DFT results

crystal & space group & case & functional & remark & result & lab value \\
\hline
Sc3NiGa3Ge2 & P-62m & - & SevenNet-0 (machine-learned potential) & - & C44 27.53 GPa; Hill-averaged Poisson ratio 0.381; isotropic aggregate VP 4.545 km s⁻¹; transverse elastic wave velocity in the polycrystal 1.995 km s⁻¹; Debye temperature from elastic constants 261.4 K & - \\
LuHfPd2 & Pm & - & MACE-MPA-0 (machine-learned potential) & - & mean atomic volume 20.0 Å³/atom & - \\
Hg3Ga3TeSe2I3 & P31m & - & rVV10 & doubtful: the gap is so narrow that the bands may be inverted & hole effective mass mh* harmonically averaged over directions 0.323 m₀ & - \\
In2AlAsSb2 & I-4m2 & ε_biax = +3% in the (001) plane & r2SCAN meta-GGA & without LO-TO splitting & top zone-centre optical mode 306 1/cm & - \\
Sr2BaBN3 & P4/mmm & - & DFT (PBEsol) & without LO-TO splitting & top zone-centre optical mode 1651 1/cm & - \\
ScAgSSe & Cm & -2% biaxial strain in the (010) plane & PBE0 & - & calculated lowest direct bandgap 3.069 eV & - \\
InSiS3 & C2/m & - & r2SCAN+D3(BJ) & - & formation energy from the elements -0.75 eV/atom & - \\
Ba2H3Br & P-3m1 & - & RPA@r2SCAN & - & formation energy from the elements -1.17 eV/atom & - \\
NbPt2Se3Te3 & P3m1 & - & r2SCAN+D3(BJ) & - & density ρ 8.524 g/cm^3; mean nearest-neighbor separation 2.635 Å; unit cell dimension a 3.773 Å; cell length c 17.42 Å; mean Nb-site bond distance (CN = 6) 2.811 Å & - \\
ordered BeCd0.5Hg0.5Se2 & I-4 & - & PET-OMat-S+D3(BJ) (machine-learned potential) & - & C44 37.98 GPa; Hill-averaged Poisson ratio 0.299; isotropic aggregate VP 4.059 km s⁻¹; transverse elastic wave velocity in the polycrystal 2.172 km s⁻¹; Debye temperature from elastic constants 258.4 K & - \\
K2AuCuSe2 & C2/m & - & r2SCAN meta-GGA & - & unit cell dimension a 14.94 Å; b 4.840 Å; cell length c 5.187 Å; density ρ 4.400 g/cm^3; mean nearest-neighbor separation 2.653 Å; β (conventional cell) 91.11 degrees & - \\
YGe2TaO8 & I-4 & - & r2SCAN meta-GGA & - & hole effective mass mh* harmonically averaged over directions 1.585 m₀ & - \\
NbCu & P4/mmm & - & MS2 & - & mean atomic volume 14.6 Å³/atom & - \\
Ca3AlN3 & P4/mmm & - & DFT-LDA & doubtful: it includes the strain energy of another functional's geometry & formation energy from the elements -1.03 eV/atom & - \\
RuAl2 & I4/mmm & - & DFT-LDA & - & mean density of states in a window of roughly ±0.4 eV centred on EF 0.231 states/eV per atom & - \\
ZnFeP2O7 & P1 & - & HSE06 hybrid DFT & - & largest local magnetic moment (spin contribution) 3.690 Bohr magnetons & - \\
Na2SiSeO6 & R3 & in the unit cell of Na2SiTeO6 & r2SCAN+D3(BJ) & - & total (electronic + ionic) dielectric constant 8.9 & - \\
SiH3I & Pmn21 & - & HSE06+D3 & - & maximum first-shell bond length around hydrogen 1.478 Å & - \\
Pb2BiNbO6 & C2/m & - & DFT (PBEsol) & - & average electron effective mass 0.44 m₀ & - \\
Cu6Al2B & Fm-3m & - & r2SCAN meta-GGA & - & formation energy from the elements 0.04 eV/atom & - \\
C2HgN2S2 & C2/m & at p = 2 GPa & DFT-LDA & - & lowest optical phonon frequency at Γ (imaginary shown as negative) 37.35 1/cm & - \\
L12 HfPt3 & - & ε_biax = -0.75% in the (001) plane & HSE06 hybrid DFT & - & mean atomic volume 15.9 Å³/atom & unstrained HfPt3 (P63/mmc): volume = 15.83 Å³/atom (diffraction) \\
TaMoW8 & P-1 & - & EAM (force field) & - & Hill shear modulus 143.3 GPa; modulus of elasticity (Hill average) 368.9 GPa; Hill-averaged Poisson ratio 0.287; isotropic aggregate VP 5.150 km s⁻¹; transverse elastic wave velocity in the polycrystal 2.813 km s⁻¹; Debye temperature from elastic constants 370.4 K & - \\
Mn3Si & Pm-3n & - & DFT (PBEsol) & - & formation energy from the elements -0.34 eV/atom & Mn3Si (Fm-3m): formation enthalpy = -114 kJ/mol (298 K) \\
ordered Ga0.5Al0.25In0.25P & Amm2 & - & r2SCAN meta-GGA & without LO-TO splitting & top zone-centre optical mode 416 1/cm & - \\
bismuth dioxide & C2/c & - & HSE06 hybrid DFT & - & calculated electronic band gap 2.34 eV & optical gap = 2.0 eV (monoclinic, powder, UV-Vis diffuse reflectance) \\
LaAlS2 & Pmn21 & - & HISS & - & incompressibility 50 GPa & - \\
LiAgRuH6 & P-6m2 & - & PET-OMat-S (machine-learned potential) & - & mean atomic volume 10.3 Å³/atom & - \\
SrPdIn & C2/m & - & r2SCAN meta-GGA & - & room-temperature resistivity 29.0 uOhm cm & - \\
ordered Sn0.25Si0.75 & R3m & ε_biax = -0.8% in the (0001) plane & r2SCAN meta-GGA & - & unit cell dimension a 4.011 Å; cell length c 19.97 Å; density ρ 3.633 g/cm^3; mean nearest-neighbor separation 2.408 Å; minimum first-shell distance around Si 2.343 Å; maximum first-shell bond length around silicon 2.600 Å & - \\
PtTeBr2 & P21/m & - & rev-vdW-DF2 & - & hole effective mass mh* harmonically averaged over directions 0.800 m₀ & - \\
LiAg3TiSe4 & P-43m & - & TM & - & calculated lowest direct bandgap 1.668 eV & - \\